DFT results

We ran DFT (r2SCAN) on triclinic Na2Ca5I12 (space group P-1) and found that its magnetic moment per atom is 0.00 μ_B/atom.
We ran hybrid DFT (HSE06) on hexagonal CsLaO2 (space group P6_3/mmc) and found that its optical dielectric constant is 3.65, its lowest optic-mode frequency ω_opt,min is 32 cm-1 and its phonon ω_max is 453 cm-1.
We ran hybrid DFT (HSE06) on monoclinic K2Li2TiSe4 (space group P2/c) and found that its computed band gap is 3.17 eV.
We ran r2SCAN+rVV10 on TaNbN2I2 (space group Pmm2) and found that its smallest principal value of ħω_p is 0.35 eV, its total solar absorptance of a smooth, flat surface is 59 %, its plasmonic quality factor −ε1/ε2 at 633 nm is 0.00 and its reflectance at 633 nm is 45 %.
We ran r2SCAN+rVV10 on hexagonal ZrBeB (space group P-6m2) and found that its ΔHf is -0.64 eV atom⁻¹.
When Hg2AlPSe2 (space group Cmc21) is calculated with a calculation of effective masses (r2SCAN on HSE06's structure, without spin-orbit coupling), the mean hole effective mass mh* is 1.01 m0, the electron effective mass for density of states calculations is 0.11 m0, the electron effective mass in the lightest direction is 0.11 m0, the heaviest principal electron mass is 0.12 m0, the energy separation to the next conduction band at the CBM is 0.75 eV and the density of states effective mass of holes mdh is 1.26 m0.
We ran DFT (r2SCAN) on monoclinic K2NiB2S5 (space group P2/c) and found that its cell volume per atom is 25.4 Å³ per atom.
When rhombohedral CrSiSe3 (space group R-3) is calculated with r2SCAN+rVV10, the magnetic moment per atom is 0.00 μ_B/atom.
When rhombohedral KNa3Mg4(BO3)4 (space group R3) is calculated with DFT (r2SCAN), the optical dielectric constant is 2.36, the lowest optic-mode frequency ω_opt,min is 122 cm-1, the highest phonon frequency at Γ with the non-analytical term correction is 1395 cm-1 and the inverse effective dielectric constant (1/ε∞ − 1/ε_0) is 0.265.
When alpha-GeTe (space group R3m) is calculated with rev-vdW-DF2, the cell volume per atom is 27.6 Å³ per atom. Experiment gives GeTe (Fm-3m) a volume of 27.27 Å³/atom (diffraction).
We ran DFT (r2SCAN) on beta-MnB and found that its magnetic moment per atom is 1.04 μ_B/atom. As measured, it has a saturation moment per atom of 0.96 μB (0 K).
When tetragonal KAuPo2 (space group P4/mbm) is calculated with hybrid DFT (HSE06), the Eg (HSE06) is 0.74 eV.
When half-Heusler FeTiTe is calculated with DFT (r2SCAN), the ρ is 7.70 g/cm3, the energy above the lowest-energy combination of other phases is 150 meV atom⁻¹ and the cohesive energy per atom is 4.28 eV atom⁻¹.
We ran DFT (r2SCAN) on monoclinic TlCdAsTe3 (space group Pc) and found that its cell volume per atom is 33.6 Å³ per atom.
When hexagonal CaCuP (space group P6_3/mmc) is calculated with DFT (r2SCAN), the cell volume per atom is 18.3 Å³ per atom.
We ran phonons alone in PBEsol, at 300 K on hexagonal TaBeB (space group P-6m2) and found that its electron MFP at 300 K is 56.8 nm.
When Mg2CuZn3 (space group P63/mmc) is calculated with DFT (r2SCAN), the width of the spectral range with hyperbolic behavior is 0.00 eV, the C* is 0.00, the lightness in CIE L*a*b* colour space is 89, the CIE a* is 0.00, the CIELAB b* is 0.00 and the smallest principal value of ħω_p is 5.99 eV.
When cubic Tl2SiF6 (space group Fm-3m) (gap: HSE06, wavelength: 589, thickness: 500) is calculated with an independent-particle absorption spectrum (r2SCAN, shifted to HSE06's gap), the computed absorption onset relative to the band gap is 0.00 eV and the difference in optical absorption threshold between polarizations is 0.00 eV.
We ran hybrid DFT (HSE06) on NaSbSe2 (space group C2/c) and found that its computed direct band gap is 0.90 eV. Experiment gives NaSbSe2 (Fm-3m) a band gap of 1.3 eV (298 K, approximate).
When inverse trirutile Cr2TeO6 is calculated with r2SCAN+U, the minimum VB1–VB2 splitting over states near the VBM is 0.00 eV, the mh* along the lightest direction is 3.79 m0, the maximum eigenvalue of the hole effective-mass tensor is 20.66 m0, the vertical energy spacing from the valence band edge to the next band below is 0.09 eV, the absolute CBM offset between spin channels is 0.00 eV and the magnitude of the exchange splitting of the valence band edge is 0.00 eV.
When rhombohedral NiMn2F6 (space group R3) is calculated with PBE+U, the highest magnetic moment on any atom is 4.27 μ_B, the saturation magnetization is 0.18 T and the energy gain of the FM state over the most stable alternative spin configuration is -12 meV per magnetic atom.
When delafossite CuInO2 (space group R-3m) is calculated with DFT (r2SCAN), the cell volume per atom is 13.7 Å³ per atom. Experiment gives CuInO2 (R-3m) a volume of 13.60 Å³/atom (diffraction).
We ran DFT (PBE) on cubic NbH (space group Fm-3m) and found that its cell volume per atom is 10.1 Å³ per atom.
We ran r2SCAN+rVV10 on tetragonal HgAl2Te4 (space group I-42m) and found that its ρ is 5.70 g/cm3, its energy above the lowest-energy combination of other phases is 12 meV atom⁻¹ and its cohesive energy per atom is 3.05 eV atom⁻¹. In experiments on HgAl2Te4 (defect chalcopyrite (uncertain), I-4), the density is 5.81 g/cm³.